First-principles data

CsLaCdTe3 in Cmcm was studied in B3LYP, where its calculated band gap equals 2.86 eV. RaMoF6 in R-3m (-1% biaxial strain in the (11-20) plane) was studied in DFT-r2SCAN, where its lattice constant a equals 7.611 Å, its lattice constant c equals 7.378 Å, its density equals 5.809 g/cm³, its mean distance to the nearest neighbour equals 2.065 Å, its shortest distance from F to its first shell of neighbours equals 1.944 Å and its longest distance from F to its first shell of neighbours equals 2.001 Å. Within DFT-PBEsol, ordered Co₂Si₀.₅Ge₀.₅ in Pmc2₁ is found to have a lattice constant a of 3.716 Å, a lattice constant b of 7.057 Å, a lattice constant c of 4.882 Å, a density of 8.728 g/cm³ and a mean distance to the nearest neighbour of 2.306 Å. Ni2RhAl3 in P3m1 was studied in HSE03, where its volume equals 13.1 Å³ per atom. Within r2SCAN+rVV10, Ta₄WTe₁₀ in R3m is found to have a density of 8.962 g/cm³, a mean distance to the nearest neighbour of 2.779 Å, a lattice constant a of 3.660 Å, a lattice constant c of 104.7 Å and a mean distance from the W site to its 6 nearest neighbours of 2.745 Å. Within r2SCAN+D3(BJ), LiTlBr₂Cl₂ in Cm (remark: doubtful) is found to have a hole mass (harmonic mean over directions) of 1.215 m_e. Tl₃TeO₃F₃ in R3 was studied in revPBE0, where its onset of strong absorption (10 per μm) equals 4.824 eV, its reflectance at 589 nm equals 9.679 %, its refractive index at 589 nm equals 1.903, its extinction coefficient at 589 nm equals 0.000, its refractive index at 193 nm equals 2.275 and its extinction coefficient at 193 nm equals 0.485. Within DFT-r2SCAN, Mg2AgF5 in Cmcm (+2% biaxial strain in the (001) plane, other dimensions held) is found to have an energy relative to the unstrained cell of 5.413 meV/atom and a mean in-plane stress, positive in tension of 3.350 GPa. Lu₃NiGa₂Ge₃ in P6̄2m was studied in DFT-r2SCAN, where its density of states within about 0.2 eV of the Fermi level equals 0.451 states/eV per atom. PbHg2SSe2 in Cmc21 was studied in DFT-HSE06, where its calculated smallest direct gap equals 2.109 eV and its hole mass (harmonic mean over directions) equals 0.763 m_e. C₆H₄BrNO₃ in P2₁/c (at 1 GPa) was studied in optB88-vdW (remark: doubtful), where its mean electron effective mass equals 2.22 electron masses. Within DFT-HSE06, Ru3Pt2Ni in C2/m is found to have a formation energy of 0.11 eV per atom. Within DFT (LDA), Hf₂Sn in I4/mmm is found to have a mean Fermi velocity of 3.353 10⁵ m/s. Ba₄SbTe₂I in I4/mmm was studied in M06-SX, where its calculated smallest direct gap equals 1.278 eV. HfZrWSe₆ in P312 was studied in rev-vdW-DF2, where its density of states within about 0.2 eV of the Fermi level equals 0.582 states/eV per atom. Ti₃Cu₄ in I4/mmm (-2.4% uniaxial strain along [001]) was studied in EAM (force field), where its volume equals 14.4 Å³ per atom. In the lab, unstrained Ti3Cu4 (I4/mmm) shows a volume of 13.86 Å³/atom (diffraction). Within DFT-HSE06, CaInVF₆ in P312 (-1% uniaxial strain along [0001]) is found to have a volume of 18.3 Å³ per atom. Within DFT (LDA), BaY2Se3 in P-3m1 (P3m1 order with 17% unlike pairs) (remark: doubtful: it includes the strain energy of another functional's geometry) is found to have an energy relative to the C2/m order of 22.32 meV/atom. Within DFT-HSE06, CsRbPdSe₂ in C2/m (C2/m order with 43% unlike pairs) is found to have a calculated band gap of 1.87 eV. Within DFT-r2SCAN, TiCu₂Ga₅ in I4/mmm (-0.5% biaxial strain in the (001) plane) is found to have a lattice constant a of 3.815 Å, a lattice constant c of 15.70 Å, a density of 7.608 g/cm³, a mean distance to the nearest neighbour of 2.614 Å, a shortest distance from Cu to its first shell of neighbours of 2.586 Å and a longest distance from Cu to its first shell of neighbours of 2.700 Å. Within LAK, CaMgNiGa2 in P4/mmm (at 3 GPa) is found to have a density of states within about 0.2 eV of the Fermi level of 0.437 states/eV per atom. Within DFT-r2SCAN, Zn4As in Pm-3m is found to have a density of states within about 0.2 eV of the Fermi level of 0.358 states/eV per atom. Within SevenNet-l3i5 (machine-learned potential), NbCo₄Al₃ in I4/mmm is found to have a bulk modulus of 191 GPa. Rb₂SnSeTe in P2₁/m was studied in PET-OMat-S (machine-learned potential), where its bulk modulus equals 11 GPa.